According to PBEsol, MoTaV₂Ge₂ [P4mm, #99] has a volume per atom of 14.6 Å³ per atom.

According to r2SCAN, SrMgAu₂Si₂ [P-3m1, #164] has a volume per atom of 20.3 Å³ per atom.

Experimentally, La2O3 (Ia-3) has a volume of 18.62 Å³/atom (diffraction). At the r2SCAN level, La₂O₃ [Pnma, #62] shows a volume per atom of 15.8 Å³ per atom.

Measurements on unstrained ZnS (F-43m) find a volume of 19.78 Å³/atom (diffraction). At the PET-MAD-S 1.6 (machine-learned potential) level, zinc-blende ZnS [F-43m, #216] (biaxially strained by +0.8% in the (110) plane) shows a volume per atom of 19.8 Å³ per atom.